{"compound": "ZnSiP2", "space_group": "Pca21", "method": "HSE06", "V/N [Å3/atom]": 19.1}
{"compound": "Y4Hf5N10", "space_group": "Cm", "method": "r2SCAN", "V/N [Å3/atom]": 13.5}
{"compound": "Pt₇Mg₄Sm₂₃", "space_group": "P6₃mc", "method": "r2SCAN", "V/N [Å3/atom]": 28.7}
{"compound": "CaGeSCl", "space_group": "P3̄m1", "method": "r2SCAN", "V/N [Å3/atom]": 26.2}
{"compound": "W₈SnSr₁₅O₄₀", "space_group": "P1", "method": "r2SCANh", "V/N [Å3/atom]": 13.9}
{"compound": "Hg₇TiMg₈", "space_group": "R3m", "method": "r2SCAN", "V/N [Å3/atom]": 20.3}
{"compound": "AlPt₂", "space_group": "Pnma", "method": "r2SCAN", "V/N [Å3/atom]": 14.6}
{"compound": "InPt₄Nd", "space_group": "F4̄3m", "method": "r2SCAN", "V/N [Å3/atom]": 18.7}
{"compound": "V₄Sr₇KO₁₆TeI", "space_group": "P1", "method": "HSEsol", "V/N [Å3/atom]": 18.2}
{"compound": "Sb4Te3Se3", "space_group": "Cm", "method": "r2SCAN+rVV10", "V/N [Å3/atom]": 30.1}
{"compound": "Ti₄Si₃As₅", "space_group": "P4̄2m", "method": "r2SCAN", "V/N [Å3/atom]": 15.9}
{"compound": "MgLiNaSiTe₄", "space_group": "Pc", "method": "r2SCAN+rVV10", "V/N [Å3/atom]": 32.2}
{"compound": "Ta4Rh9Pt7", "space_group": "Pmm2", "method": "r2SCAN", "V/N [Å3/atom]": 14.8}
{"compound": "HfTe5", "space_group": "Cmcm", "method": "r2SCAN+rVV10", "V/N [Å3/atom]": 33.8, "experiment": "volume = 32.95 Å³/atom (diffraction)"}
{"compound": "Na₂Si₂₅C₂₄H₁₅I", "space_group": "P1", "method": "r2SCAN", "V/N [Å3/atom]": 12.4}
{"compound": "Cu3POSe3", "space_group": "Cm", "method": "r2SCAN", "V/N [Å3/atom]": 18.9}
{"compound": "AlWGe", "space_group": "Fdd2", "method": "r2SCAN", "V/N [Å3/atom]": 14.9}
{"compound": "ordered GeAs₀.₅P₀.₅", "space_group": "P6₃mc", "method": "HSE06", "V/N [Å3/atom]": 25.4}
{"compound": "In32GaBi31O", "space_group": "Pm", "method": "r2SCAN+rVV10", "V/N [Å3/atom]": 30.2}
{"compound": "TlAlS2", "space_group": "I4/mcm", "method": "r2SCAN", "V/N [Å3/atom]": 23.9}
{"compound": "AuTa₃", "space_group": "R3̄m", "method": "r2SCAN", "V/N [Å3/atom]": 17.6, "experiment": "AuTa3 (Pm-3n): volume = 17.78 Å³/atom (diffraction)"}
{"compound": "scandium sesquitelluride", "space_group": "P2₁/m", "method": "r2SCAN+rVV10", "V/N [Å3/atom]": 30.0, "experiment": "Sc2Te3 (Fddd): volume = 29.41 Å³/atom (298 K, diffraction)"}
{"compound": "Nb5SbSe3", "space_group": "P21/c", "system": "no spin", "method": "r2SCAN+rVV10", "V/N [Å3/atom]": 19.4}
{"compound": "AgLu₂LiTe₄", "space_group": "P4̄", "method": "r2SCAN+rVV10", "V/N [Å3/atom]": 28.2}
{"compound": "Zr₂Ba₃S₇", "space_group": "C2/m", "method": "r2SCAN+rVV10", "V/N [Å3/atom]": 26.5, "experiment": "Zr2Ba3S7 (I4/mmm): volume = 26.55 Å³/atom (295 K, diffraction)"}
{"compound": "BaSc8As4Se6", "space_group": "Cmcm", "method": "r2SCAN", "V/N [Å3/atom]": 22.4}
{"compound": "As₄S₂₉", "space_group": "P1", "method": "r2SCAN+rVV10", "V/N [Å3/atom]": 27.7}
{"compound": "TiSmO₂N", "space_group": "Pmn2₁", "method": "r2SCAN", "V/N [Å3/atom]": 11.8}
{"compound": "Fe₄O₅", "space_group": "Cmcm", "method": "r2SCAN+U", "V/N [Å3/atom]": 10.0, "experiment": "volume = 9.94 Å³/atom (diffraction)"}
{"compound": "Ba₇H₁₂F₂", "space_group": "P6̄", "method": "r2SCAN", "V/N [Å3/atom]": 18.2}
{"compound": "SnCuBaRbSe₄", "space_group": "I4̄", "method": "HSE06", "V/N [Å3/atom]": 30.5}
{"compound": "Cu₄₇PdGe₆", "space_group": "P1", "method": "r2SCAN", "V/N [Å3/atom]": 11.9}